First-principles data

Within SevenNet-l3i5 (machine-learned potential), Ti3Mo3C4Si2 [P3m1, trigonal] is found to have a bulk modulus B0 of 214 GPa. Within GFN1-xTB (tight binding), ordered AlP0.5As0.5 [P3m1, trigonal] is found to have a bulk modulus B0 of 68 GPa. Within SevenNet-0 (machine-learned potential), Ni5Au3 [I4/mmm, tetragonal] is found to have a bulk modulus B0 of 188 GPa. TiNbPt4Al2 [P4/mmm, tetragonal] was studied in PET-OMat-S (machine-learned potential), where its bulk modulus B0 equals 189 GPa. In experiments on InN (P63mc) at ambient pressure, the bulk modulus is 126 GPa (powder). Within r2SCAN, indium(III) nitride (at 3 GPa) is found to have a bulk modulus B0 of 154 GPa. Measurements on HfO2 (PbCl2 type, Pnma) find a bulk modulus of 340 GPa. Within PBE, rutile HfO2 [P42/mnm] is found to have a bulk modulus B0 of 207 GPa. Within PET-OMAD-S (machine-learned potential), Zr2TiN3 [P2/m, monoclinic] is found to have a bulk modulus B0 of 245 GPa. Hf3S4Se2 [P3m1] was studied in PBE+D3(BJ), where its bulk modulus B0 equals 39 GPa.